Simulation summary

1. Al3P2As [P3m1], uniaxial [0001] strain of +1%: GGA-PBEsol average volume per atom 21.4 Å^3/atom
2. KLaHf2S6 [P4/mmm]: r2SCAN meta-GGA average volume per atom 24.2 Å^3/atom
3. TiVO3 [R3c], under biaxial strain of +1% in the (10-10) plane: GGA-PBE average volume per atom 10.4 Å^3/atom
4. Ge5Si3 [P3m1], -1% uniaxial strain along [11-20]: PW91 average volume per atom 22.4 Å^3/atom
5. TiW2N3 [I4/mmm]: GGA-PBE average volume per atom 10.3 Å^3/atom
6. W3GeV5 [Fmm2]: GGA-PBE average volume per atom 14.5 Å^3/atom
7. Au4PbSnP4 [Amm2], under biaxial strain of -1.5% in the (001) plane: GGA-PBE average volume per atom 20.9 Å^3/atom
8. ReMoO6 [Cmmm], under biaxial strain of +0.75% in the (100) plane: PET-MAD-S 1.6 (machine-learned potential) average volume per atom 14.8 Å^3/atom
9. Ruddlesden-Popper Sr2ZrO4 [I4/mmm], +2.4% biaxial strain in the (001) plane: r2SCAN meta-GGA average volume per atom 16.0 Å^3/atom
10. antifluorite beryllium carbide, under biaxial strain of +0.8% in the (110) plane: GGA-PBEsol average volume per atom 6.8 Å^3/atom [experimental value: unstrained Be2C (Fm-3m): volume 6.77 Å³/atom (diffraction)]
11. K2H2OS [Pm]: GGA-PBEsol average volume per atom 19.1 Å^3/atom
12. Ba2SrTi3O9 [Pmm2]: GGA-PBE average volume per atom 13.1 Å^3/atom
13. ferric oxide [R-3c], under biaxial strain of +1% in the (10-10) plane: GGA-PBEsol average volume per atom 8.5 Å^3/atom [experimental value: unstrained Fe2O3 (C2/c): volume 10.07 Å³/atom (293 K, diffraction)]
14. Pb3SeTe2 [P-3m1]: GGA-PBE average volume per atom 33.5 Å^3/atom
15. TaNbO5 [Pm], under biaxial strain of +1% in the (001) plane: PET-OMat-S (machine-learned potential) average volume per atom 14.5 Å^3/atom
16. ZnSc2O4 spinel, under biaxial strain of -2% in the (001) plane: PET-OMAD-S (machine-learned potential) average volume per atom 11.5 Å^3/atom
17. Al2Cu [P-3m1], -1.2% biaxial strain in the (0001) plane: EAM (force field) average volume per atom 13.5 Å^3/atom [experimental value: unstrained Al2Cu (I4/mcm): volume 14.96 Å³/atom (diffraction)]
18. Ga4Al2P3As3 [Cm]: GGA-PBE average volume per atom 22.2 Å^3/atom
19. silicon-II: GGA-PBE average volume per atom 15.4 Å^3/atom [experimental value: Si (Fd-3m): volume 20.02 Å³/atom (diffraction)]
20. ordered Ta0.5Nb0.5N [Amm2], Amm2 site ordering, fraction of unlike pairs = 42%: GGA-PBEsol average volume per atom 10.7 Å^3/atom
21. Zn3Al2Ge3N8 [Pm], uniaxial [100] strain of -0.8%: MACE-MPA-0 (machine-learned potential) average volume per atom 12.3 Å^3/atom
22. TaVO5 [Pm]: GGA-PBE average volume per atom 12.9 Å^3/atom [experimental value: TaVO5 (Pnma): volume 16.19 Å³/atom (diffraction)]
23. W [Fm-3m]: rSCAN average volume per atom 16.2 Å^3/atom [experimental value: W (Im-3m): volume 15.85 Å³/atom (298 K, diffraction)]
24. lithium nickel oxide [C2/m]: MACE-MPA-0 (machine-learned potential) average volume per atom 8.8 Å^3/atom
25. ordered Mo0.5W0.5N [P-6m2], P-6m2 site ordering, fraction of unlike pairs = 8%: r2SCAN meta-GGA average volume per atom 10.2 Å^3/atom
26. YAl3 [Fm-3m]: rev-vdW-DF2 average volume per atom 20.3 Å^3/atom
27. L12 ScPt3 [Pm-3m]: MACE-MPA-0 (machine-learned potential) average volume per atom 16.3 Å^3/atom [experimental value: volume 15.50 Å³/atom (diffraction)]
28. ThCoAl4 [Cmcm]: PET-OMat-S (machine-learned potential) average volume per atom 18.1 Å^3/atom
29. ordered Si0.5Ge0.3Sn0.2 [R3m]: GGA-PBEsol average volume per atom 23.5 Å^3/atom
30. V4AgAl11 [P4mm]: GGA-PBE average volume per atom 15.0 Å^3/atom
31. Al2AsSb [R3m]: PBE+D3(BJ) average volume per atom 26.0 Å^3/atom
32. CsCrP2Se7 [C2], at 0.5 gigapascals: GGA-PBE average volume per atom 30.3 Å^3/atom